First-principles data

gray As
functional: r²SCAN+D3(BJ)
theoretical band-gap energy: 0.00 eV
observed: As (amorphous): band gap 1.18 eV (300 K)

Mg2GaSi (space group #38), -1.5% uniaxial strain along [100]
functional: DFT (PBEsol)
DOS within ~0.2 eV of EF: 0.231 states/eV per atom
Fermi velocity averaged over the Fermi surface: 8.201 10⁵ m/s
ΔE vs. the undeformed cell: 1.597 meV per atom
uniaxial tensile stress (negative in compression): -1.816 GPa

YZrSb (space group P4/nmm)
functional: OFR2
ΔEf: -0.92 eV per atom

Mg3HgS4 (space group Cmmm), +5.4% shear strain between [100] and [010]
functional: HISS
remark: without LO-TO splitting
highest optical phonon frequency at Γ: 327 cm⁻¹

MnSnNi10 (space group #12)
functional: r2SCAN meta-GGA
net magnetic moment μ: 0.76 μ_B/atom

K3Ta2BiO9 (space group #164)
functional: r²SCAN+D3(BJ)-ATM
static εr: 42.2

LiBeP (space group #129), +1.5% uniaxial strain along [001]
functional: DFT-LDA
direction-averaged hole mass mh (harmonic mean): 0.354 m0

AgCuCo2O4 (space group #187), on the lattice of AgCuFe2O4
functional: r2SCAN meta-GGA
remark: doubtful: it relaxed to a cell whose proportions differ from the given one's by over 8%; without LO-TO splitting
highest optical phonon frequency at Γ: 633 cm⁻¹

Li3VO4 (space group #215)
functional: vdW-DF
V/N: 11.4 Å3/atom
observed: Li3VO4 (Pmn21): volume 10.65 Å³/atom (diffraction)

ScB3As4 (space group #115)
functional: r2SCAN meta-GGA
DOS within ~0.2 eV of EF: 0.431 states/eV per atom

SrMgZnGa2 (space group I-4m2), +0.75% biaxial strain in the (110) plane
functional: HISS
theoretical band-gap energy: 0.00 eV

Rh3Zn2Sb (space group P-3m1), +3% uniaxial strain along [11-20], other dimensions held
functional: DFT-LDA
DOS within ~0.2 eV of EF: 0.587 states/eV per atom

Cs5HBrF3 (space group Cm)
functional: r2SCAN meta-GGA
mean electronic dielectric constant ε∞: 2.450
long-wavelength index of refraction (isotropic average): 1.565

SrPdRhGe2 (space group #119)
functional: PET-OMat-S (machine-learned potential)
lowest optical phonon frequency at Γ (imaginary shown as negative): 106.9 cm⁻¹

InB3N4 (space group #8), -1% biaxial strain in the (001) plane
functional: SevenNet-l3i5 (machine-learned potential)
V/N: 9.0 Å3/atom

RuO2 (space group P42/mnm), +1.5% uniaxial strain along [100]
functional: optB86b-vdW
DOS within ~0.2 eV of EF: 0.593 states/eV per atom

CePtIn3 (space group #107)
functional: DFT (PBEsol)
maximum local spin moment: 0.659 Bohr magnetons

Ta2VPt (space group #123)
functional: r2SCAN meta-GGA
mass per unit volume: 15.70 g cm⁻³
average nearest-neighbour interatomic distance: 2.731 Å
lattice parameter a: 3.209 Å
cell length c: 6.242 Å
mean distance between the tantalum site and the 14 closest atoms: 2.937 Å

Ta3Ti2N5 (space group P-6m2)
functional: DFT (PBEsol)
DOS within ~0.2 eV of EF: 0.457 states/eV per atom
spin polarisation of the electronic states near the Fermi level: -4.57 %
maximum local spin moment: 0.231 Bohr magnetons

Sc3Ti3Ru2Al4 (space group #139)
functional: PET-MAD-S 1.6 (machine-learned potential)
remark: without LO-TO splitting
highest optical phonon frequency at Γ: 341 cm⁻¹

SrLa2TiO6 (space group #148)
functional: PBEsol0
theoretical band-gap energy: 5.51 eV

ZrNbW4 (space group F-43m)
functional: DFT (PBEsol)
bulk elastic modulus: 244 GPa

TaPt2S3Se3 (space group P3m1), -2.4% uniaxial strain along [1-100]
functional: rVV10
DOS within ~0.2 eV of EF: 0.268 states/eV per atom
ΔE vs. the undeformed cell: 4.346 meV per atom
uniaxial tensile stress (negative in compression): -2.754 GPa

CaZrBi2 (space group #166), -2.4% uniaxial strain along [1-100]
functional: DFT (PBEsol)
lowest optical phonon frequency at Γ (imaginary shown as negative): 85.56 cm⁻¹

MgO2 (space group Pa-3)
functional: DD-PBE0
theoretical band-gap energy: 8.41 eV
observed: MgO2 (Pa-3): optical gap 4.41 eV (nanostructure, UV-Vis absorption)

K4ZnP2 (space group #166)
functional: PBEsol on HSE06 bands + spin-orbit coupling
spherically averaged electron mobility μn (300 K): 92.95 cm²/Vs
electron mobility (⊥ c, 300 K): 90.11 cm²/Vs
c-axis electron mobility μn (300 K): 98.61 cm²/Vs

Pt3MoSe2Te6 (space group #156)
functional: PBEsol+DMFT
theoretical band-gap energy: 0.00 eV

MgLaCu2 (space group #225), +3.6% biaxial strain in the (111) plane, other dimensions held
functional: DFT-LDA
remark: doubtful
ΔE vs. the undeformed cell: 17.06 meV per atom

BaPt4Cd (space group F-43m), -2% biaxial strain in the (001) plane
functional: r²SCAN+SOC
DOS within ~0.2 eV of EF: 0.733 states/eV per atom
ΔE vs. the undeformed cell: 9.028 meV per atom
average in-plane normal stress (+ tensile, − compressive): -3.841 GPa

Mg2Zn2S3Te (space group #160), +0.75% biaxial strain in the (0001) plane
functional: r2SCAN meta-GGA
ΔE vs. the undeformed cell: 0.912 meV per atom
average in-plane normal stress (+ tensile, − compressive): 0.821 GPa

BaSrFe2N6 (space group #225)
functional: HSE06 hybrid DFT
remark: doubtful: it includes the strain energy of another functional's geometry
ΔEf: 0.59 eV per atom

AlB2-type ZrB2
functional: r2SCAN meta-GGA
room-temperature resistivity: 5.2 μΩ cm
observed: resistivity 9.2 μΩ cm (AlB2 type, 293 K)